As measured, SiB6 (phase not stated) has a formation enthalpy of -117 kJ/mol. We ran optB88-vdW on SiB6 (Pm-3m) and found that its heat of formation is 0.43 eV atom⁻¹.
When wakefieldite (YVO4) is calculated with r2SCAN+D3, the heat of formation is -3.30 eV atom⁻¹.
When beta-Ti3Au (Pm-3n) is calculated with r2SCAN-L, the heat of formation is -0.31 eV atom⁻¹.
When BaHo2ZnO5 (Pnma) is calculated with r2SCAN+D4, the heat of formation is -3.26 eV atom⁻¹.
In experiments on ZrCo (Pm-3m), the formation enthalpy is -71.6 kJ/mol, or -0.371 eV/atom (298 K, direct synthesis calorimetry). We ran MS2 on B2 ZrCo and found that its heat of formation is -0.40 eV atom⁻¹.
We ran r²SCAN on C15 LuRh2 (Fd-3m) and found that its heat of formation is -0.78 eV atom⁻¹.
When CsDyCdSe3 (Cmcm) is calculated with PBEsol, the heat of formation is -1.37 eV atom⁻¹.
In experiments on LaP (Fm-3m), the formation enthalpy is -72.2 kcal/mol (NaCl type). When rock-salt LaP (Fm-3m) is calculated with r2SCAN+D3, the heat of formation is -1.83 eV atom⁻¹.
As measured, TiAg (P4/nmm) has a formation enthalpy of -3.199 kJ/mol (powder, direct synthesis calorimetry). When γ-CuTi-type TiAg is calculated with PET-OMat (a learned potential that was trained on PBE), at its own relaxed structure and not DFT's, the heat of formation is -0.06 eV atom⁻¹.
We ran PBE+D3 on K2FeGe3Se8 (P21) (remark: D3 may have made this false) and found that its heat of formation is -0.53 eV atom⁻¹.
When CoSb2O6 (P42/mnm) is calculated with PBEsol, the heat of formation is -1.30 eV atom⁻¹.
We ran r2SCANh on Li2In2GeSe6 (Cc) and found that its heat of formation is -0.87 eV atom⁻¹.
When ErAu2 (I4/mmm) is calculated with LAK, the heat of formation is -0.88 eV atom⁻¹.
When K3Cu3Th2S7 (Cmcm) is calculated with revTPSS, the heat of formation is -1.32 eV atom⁻¹.
We ran r2SCAN0 on CeCoIn5 (P4/mmm) and found that its heat of formation is -0.41 eV atom⁻¹.
We ran PBE+D3 on monoclinic KLuW2O8 and found that its heat of formation is -2.57 eV atom⁻¹.
When beta-pyrochlore CsOs2O6 is calculated with r2SCAN+rVV10, corrected for spin-orbit coupling, the heat of formation is -1.40 eV atom⁻¹.
We ran r²SCAN on LuMnO3 (P63cm) and found that its heat of formation is -3.02 eV atom⁻¹.
When CsCl-type LuPd is calculated with r²SCAN, the heat of formation is -0.92 eV atom⁻¹.
In experiments on AgGaSe2 (I-42d), the formation enthalpy is -239.4 kJ/mol (298 K, EMF). When chalcopyrite AgGaSe2 is calculated with LDA, the heat of formation is -0.39 eV atom⁻¹.
We ran vdW-DF3-opt2 on Tl3TaS4 (I-43m) and found that its heat of formation is -0.70 eV atom⁻¹.
When L21 Ru2VGe is calculated with SCAN, the heat of formation is -0.50 eV atom⁻¹.
Experiment gives BaF2 (Fm-3m) a formation enthalpy of -286.9 kcal/mol (single crystal, 298 K). We ran LDA on cubic BaF2 and found that its heat of formation is -4.12 eV atom⁻¹.
Measurements on Ce3Al (P63/mmc) find a formation enthalpy of -108 kJ/mol (powder, 300 K, direct isoperibol calorimetry). When hexagonal Ce3Al is calculated with revPBE, the heat of formation is -0.17 eV atom⁻¹.
As measured, Sr(NO3)2 (Pa-3) has a formation enthalpy of -978.2 kJ/mol (298 K). We ran r2SCAN0 on Sr(NO3)2 (Pa-3) and found that its heat of formation is -1.12 eV atom⁻¹.
When langbeinite-type Tl2Cd2(SO4)3 is calculated with vdW-DF2, the heat of formation is -1.35 eV atom⁻¹.
When vacancy-ordered double perovskite Cs2TeI6 is calculated with r²SCAN, the heat of formation is -0.95 eV atom⁻¹.
We ran revTPSS on PbVO3Cl (Pnma) and found that its heat of formation is -1.86 eV atom⁻¹.
In experiments on KF (Fm-3m), the formation enthalpy is -563 kJ/mol (298 K). When KF (Fm-3m) is calculated with MS2, the heat of formation is -2.69 eV atom⁻¹.
When LuNi2B2C (I4/mmm) is calculated with MS2, the heat of formation is -0.43 eV atom⁻¹.
As measured, MnB (Pnma) has a formation enthalpy of -75.3 kJ/mol (orthorhombic, 298.15 K). We ran HSE06 on FeB-type MnB and found that its heat of formation is -0.11 eV atom⁻¹.
When Dy4GaSbS9 (Aea2) is calculated with MS2, the heat of formation is -1.67 eV atom⁻¹.